{"formula": "ZnAl2O4 spinel", "sg": "Fd-3m", "case": "+1.5% uniaxial strain along [111]", "xc": "HSE06@PBE", "computed band gap Eg [eV]": 5.78}
{"formula": "ZnMnS2", "sg": "Cm, no. 8", "xc": "DFT (PBEsol)", "maximum site-projected spin moment [μB]": 3.991}
{"formula": "rock-salt NaBr", "sg": "Fm-3m, no. 225", "xc": "PBE+SOC", "remark": "without LO-TO splitting", "highest Γ-point phonon frequency [cm-1]": 139, "expt.": "NaBr (Fm-3m): highest zone-centre phonon 135 cm⁻¹ (film, far-infrared transmission)"}
{"formula": "Heusler YCu2In", "sg": "Fm-3m, no. 225", "xc": "DFT (r2SCAN)", "volume per atom [Å³/atom]": 17.9, "expt.": "volume 17.98 Å³/atom (diffraction)"}
{"formula": "CrMnP2S6", "sg": "C2", "case": "+1.5% biaxial strain in the (001) plane", "xc": "rev-vdW-DF2", "maximum site-projected spin moment [μB]": 3.965, "elastic strain energy [meV/atom]": 3.748, "mean in-plane stress (negative in compression) [GPa]": 2.203}
{"formula": "TiSiC2", "sg": "Cm", "case": "+1.6% biaxial strain in the (001) plane, other dimensions held", "xc": "DFT (PBE)", "mean NN distance [angstrom]": 1.951, "shortest C–X distance (X in the first shell) [angstrom]": 1.883, "distance from C to its farthest first-shell neighbor [angstrom]": 2.112}
{"formula": "Sc2LuAlO6", "sg": "P-6m2", "case": "+3% uniaxial strain along [0001]", "xc": "DFT (PBEsol)", "volume per atom [Å³/atom]": 12.1}
{"formula": "GaAlAsSb", "sg": "P3m1, no. 156", "xc": "PET-MAD-S 1.6 (machine-learned potential)", "remark": "without LO-TO splitting", "highest Γ-point phonon frequency [cm-1]": 355}
{"formula": "Zr2GeSiS2", "sg": "P-4m2, no. 115", "case": "(001) biaxial strain, ε = -1.6%", "xc": "LAK", "elastic strain energy [meV/atom]": 8.448, "mean in-plane stress (negative in compression) [GPa]": -4.562}
{"formula": "CoNi3Sn4", "sg": "R3, no. 146", "xc": "DFT (LDA)", "density of electronic states g(E) within roughly 0.2 eV on either side of the Fermi level [states/eV per atom]": 0.546}
{"formula": "Li4OI2", "case": "freestanding sheet, under an in-plane biaxial strain of +2.25%", "xc": "DFT (PBEsol)", "IP [eV]": 5.94}
{"formula": "LaYAl2O6", "sg": "P4/mmm, no. 123", "xc": "DFT (PBEsol)", "enthalpy of formation [eV/atom]": -3.32}
{"formula": "Ga6N5P", "sg": "P3m1, no. 156", "xc": "DFT (PBEsol)", "volume per atom [Å³/atom]": 12.6}
{"formula": "Ge7Si5", "sg": "P3m1, no. 156", "case": "(10-10) biaxial strain, ε = +1.5%", "xc": "DFT (r2SCAN)", "volume per atom [Å³/atom]": 22.1}
{"formula": "Ge3Si", "sg": "P-4m2, no. 115", "xc": "DFT (PBEsol)", "Debye characteristic temperature from elastic data [K]": 396.1}
{"formula": "Fe5Co2", "sg": "Fmmm, no. 69", "case": "(001) biaxial strain, ε = +2.4%", "xc": "DFT (r2SCAN)", "magnetic moment [μB per atom]": 2.43}
{"formula": "ReNBr", "sg": "P-6m2, no. 187", "xc": "DFT (PBE)", "remark": "doubtful: it includes the strain energy of another functional's geometry", "enthalpy of formation [eV/atom]": 0.60}
{"formula": "LiInO2", "sg": "I41/amd", "case": "-3% biaxial strain in the (001) plane", "xc": "DFT (PBEsol)", "lowest optical phonon frequency at Γ (imaginary shown as negative) [cm-1]": 129.6, "mean clamped-ion dielectric constant": 4.227, "directionally averaged long-wavelength refractive index": 2.056, "Δn (ne − no)": 0.023}
{"formula": "SnGe7", "sg": "Pmm2, no. 25", "xc": "AM05", "enthalpy of formation [eV/atom]": 0.02}
{"formula": "NbIr", "sg": "P4/mmm, no. 123", "xc": "DFT (PBEsol)", "density [g/cm3]": 15.24, "mean NN distance [angstrom]": 2.783, "unit-cell parameter a [angstrom]": 2.837, "cell parameter along the c axis [angstrom]": 3.859, "mean distance d_avg of the 12 nearest atoms from the Ir site [angstrom]": 2.801, "expt.": "density 15.2 g/cm³ (L1_0), a = 2.848, c = 3.863 Å (diffraction)"}
{"formula": "As4SeO", "sg": "Pc, no. 7", "case": "at a pressure of 3 GPa", "xc": "rev-vdW-DF2", "distance from O to its farthest first-shell neighbor [angstrom]": 1.733, "ΔV/V [%]": -6.581}
{"formula": "As2Te2ClI", "sg": "P3m1, no. 156", "xc": "GW (G0W0 from PBEsol)", "computed band gap Eg [eV]": 1.02}
{"formula": "CuPt-ordered Ga2PAs", "sg": "R3m, no. 160", "xc": "GW (G0W0 from PBE)", "computed band gap Eg [eV]": 1.84, "expt.": "Ga2PAs (alloy, F-43m): band gap 2.0 eV (300 K)"}
{"formula": "Cu2SSe", "sg": "P-6m2, no. 187", "xc": "DFT (PBE)", "unit-cell parameter a [angstrom]": 3.937, "cell parameter along the c axis [angstrom]": 17.06, "density [g/cm3]": 5.180, "mean NN distance [angstrom]": 2.311, "shortest Cu–X distance (X in the first shell) [angstrom]": 2.273, "distance from Cu to its farthest first-shell neighbor [angstrom]": 2.492}
{"formula": "Cd2TiGeO6", "sg": "R3, no. 146", "case": "(0001) biaxial strain, ε = -2%", "xc": "SevenNet-0 (machine-learned potential)", "elastic strain energy [meV/atom]": 9.461, "mean in-plane stress (negative in compression) [GPa]": -6.318}
{"formula": "TaC", "sg": "P6_3/mmc, no. 194", "case": "at a pressure of 3 GPa", "xc": "DFT (PBEsol)", "volume per atom [Å³/atom]": 12.8, "expt.": "TaC (Fm-3m) at ambient pressure: volume 11.04 Å³/atom (diffraction)"}
{"formula": "PbHf2SiO8", "sg": "Pm", "xc": "DFT (r2SCAN)", "harmonic mean of the directional hole effective masses [m_0]": 2.076}
{"formula": "Fe2IrPd", "sg": "P4/mmm", "xc": "MACE-MPA-0 (machine-learned potential)", "remark": "not the ground state", "volume per atom [Å³/atom]": 13.8}
{"formula": "Al3B5P8", "sg": "P3m1", "xc": "MACE-MPA-0 (machine-learned potential)", "remark": "doubtful: it includes the strain energy of another functional's geometry", "enthalpy of formation [eV/atom]": -0.01}
{"formula": "SrCaO2", "sg": "R-3m, no. 166", "case": "uniaxially strained by -1.2% along [0001]", "xc": "rigid-ion Morse (force field)", "volume per atom [Å³/atom]": 15.1}
{"formula": "AuO2F6", "sg": "P-1, no. 2", "case": "at a pressure of 4.5 GPa", "xc": "vdW-DF-C09", "remark": "doubtful: the average over energy may be far from the value at the Fermi level itself, and can even change the other way", "density of electronic states g(E) within roughly 0.2 eV on either side of the Fermi level [states/eV per atom]": 0.774}
{"formula": "MoReS2Se2", "sg": "P3m1", "case": "at 4.5 GPa", "xc": "PBE+D3(BJ)", "unit-cell parameter a [angstrom]": 3.135, "cell parameter along the c axis [angstrom]": 11.94, "density [g/cm3]": 8.236, "mean NN distance [angstrom]": 2.424, "shortest Mo–X distance (X in the first shell) [angstrom]": 2.383, "distance from Mo to its farthest first-shell neighbor [angstrom]": 2.505}